Calculated properties

According to r2SCAN meta-GGA, NiSi₂P₃ in Cc has a density ρ of 3.358 g/cc, a mean nearest-neighbour (NN) spacing of 2.191 Å, a length of lattice vector a of 6.396 Å, a cell length b of 10.97 Å, a c lattice constant of 6.208 Å and a β (conventional cell) of 109.4 °.

At the HSE06 hybrid DFT level, NiCoCaGe₂ in I-4m2 (remark: doubtful: it includes the strain energy of another functional's geometry) shows an E_f of -0.45 eV atom⁻¹.

At the rev-vdW-DF2 level, boron monosulfide in Fmm2 shows a cell volume per atom of 13.8 A^3/atom.

According to GGA-PBEsol, Cu₆Pt in R-3 has a bulk modulus B0 of 184 GPa.

According to SOGGA, InHgPTe in R3m has a mean density of states in a window of roughly ±0.2 eV centred on EF of 0.036 states/eV per atom, a Voigt–Reuss–Hill shear modulus of 19.64 GPa, an aggregate Young's modulus Y (VRH) of 52.57 GPa, an elastic stiffness c11 of 82.95 GPa, an elastic stiffness c12 of 36.96 GPa and an elastic stiffness c13 of 36.92 GPa.

At the r2SCAN+D4 level, Sb₂Se₂Te in R3m (applied [11-20]–[1-100] shear of +2.25%) shows a ΔE vs. the undeformed cell of 1.427 meV atom⁻¹ and a σ_shear of 0.698 GPa.

According to DFT-LDA, In6Rh2Pt in P-3m1 has a mean density of states in a window of roughly ±0.2 eV centred on EF of 0.525 states/eV per atom.

According to r2SCAN meta-GGA, Mo₂VSi₃C₆ in P3m1 has a mean density of states in a window of roughly ±0.4 eV centred on EF of 0.299 states/eV per atom.

According to GGA-PBEsol, MgLuCu2 in P4/mmm has an E_f of -0.14 eV atom⁻¹.

According to r2SCAN meta-GGA, LaCuPb in P63mc has a cell volume per atom of 25.5 A^3/atom.

At the r2SCAN meta-GGA level, AlCrY₂O₆ in P4/mmm (remark: not the ground state) shows a bulk modulus B0 of 217 GPa.

According to HSE06 hybrid DFT, In₂Rh in Fm-3m has an E_f of -0.46 eV atom⁻¹.

According to evGW0@r2SCAN, YCa₂SbO₆ in Fm-3m has a photon energy at which the absorption coefficient reaches 10 μm⁻¹ of 6.638 eV, an optical reflectance for 589 nm light of 8.938 %, a real part of the complex refractive index at 589 nm of 1.853, an imaginary refractive index (589 nm) of 0.000, a real part of the complex refractive index at 193 nm of 2.476 and an imaginary refractive index (193 nm) of 0.081.

According to GGA-PBEsol, GaAu₂Sb₂ in Cmc2₁ has a density ρ of 10.04 g/cc, a mean nearest-neighbour (NN) spacing of 2.654 Å, a length of lattice vector a of 4.234 Å, a cell length b of 12.03 Å, a c lattice constant of 9.191 Å and a mean distance between the Sb site and its first-shell neighbors of 2.954 Å.

In experiments on unstrained AlAg2 (Mg type (hP2), P63/mmc), the density is 8.12 g/cm³. According to r2SCAN meta-GGA, AlAg₂ in Pmmn (-0.5% (001) biaxial strain) has a length of lattice vector a of 2.953 Å, a cell length b of 3.941 Å, a c lattice constant of 8.552 Å, a density ρ of 8.099 g/cc, a mean nearest-neighbour (NN) spacing of 2.758 Å and a smallest first-neighbour distance of aluminum of 2.743 Å.

At the PET-OMat-S (machine-learned potential) level, Al₂NiIr₂MnHf₂ in P-4m2 shows a bulk modulus B0 of 183 GPa.

According to PET-OMAD-S (machine-learned potential), TlLiKAs in R3m (remark: without LO-TO splitting) has an ω_max(Γ) of 380 cm-1.

At the HSE06 hybrid DFT level, FeIrScB₂ in I-4m2 shows an elastic stiffness c13 of 112.3 GPa, an elastic stiffness c33 of 421.7 GPa, an elastic stiffness c44 of 129.6 GPa, a largest local spin magnetic moment μ_spin of 2.773 μB, a Hill-averaged Poisson ratio of 0.250 and an aggregate compressional wave velocity VP of 6.645 km/s.

According to r2SCAN meta-GGA, Ti3ZrRu4 in C2/m has a mean density of states in a window of roughly ±0.4 eV centred on EF of 0.279 states/eV per atom.

At the r2SCAN meta-GGA level, Sn₃Pb₂O₈ in C2/m shows a mean distance d_avg of the 6 nearest atoms from the Pb site of 2.678 Å.

In the lab, In0.75Al0.25P (alloy, P63mc) shows a band gap of 2.05 eV (nanostructure, 300 K, cathodoluminescence). At the r2SCAN+D4 level, ordered In₀.₇₅Al₀.₂₅P in R-3m shows a calculated band gap of 0.00 eV.

At the r2SCAN meta-GGA level, V₂Ba₃O₇ in I4/mmm (magnetic ordering: ferromagnetic) shows a length of lattice vector a of 3.964 Å, a c lattice constant of 21.07 Å, a density ρ of 6.280 g/cc and a mean nearest-neighbour (NN) spacing of 2.152 Å.

According to SevenNet-0 (machine-learned potential), BaSrSe2O8 in P-3m1 (remark: without LO-TO splitting) has an ω_max(Γ) of 866 cm-1.

At the r2SCAN meta-GGA level, Pb2ZnSTe2 in I4/mmm shows a cell volume per atom of 31.2 A^3/atom.

According to HISS, Ga₅Sb₂AsTe₃ in Pmm2 has a calculated minimum direct band gap of 0.857 eV.

According to r2SCAN+rVV10, SnMoS₂Te₂ in P-3m1 (remark: doubtful: the cell's symmetry or starting geometry may have kept it from a lower structure) has an optical reflectance for 589 nm light of 57.04 %, a real part of the complex refractive index at 589 nm of 2.597, an imaginary refractive index (589 nm) of 3.353, a real part of the complex refractive index at 193 nm of 1.233 and an imaginary refractive index (193 nm) of 2.132.

According to GGA-PBEsol, AgKC₂ in P4₂/mmc has a bulk modulus B0 of 29 GPa.

According to TM, BeAs2 in C2/c (at 12 GPa) has a harmonic mean of the directional hole effective masses of 0.177 m0.

According to HSE06+D3(BJ), NbPt2Se6 in C2/m (remark: doubtful: it includes the strain energy of another functional's geometry) has an E_f of -0.48 eV atom⁻¹.

At the r2SCAN+rVV10 level, Mo2Zr2S5Te3 in P3m1 (on the lattice of Mo2W2S5Te3) shows a bulk modulus B0 of 69 GPa.

At the r2SCAN meta-GGA level, Co₂Mg in Fd-3m (up-up-down-down spin configuration) shows a net magnetization of 0.00 μB per atom.

At the PET-OMat-S (machine-learned potential) level, Ga₂Ca₅P₄ in Cmce (pressurized to 4 GPa) shows a cell volume per atom of 24.9 A^3/atom.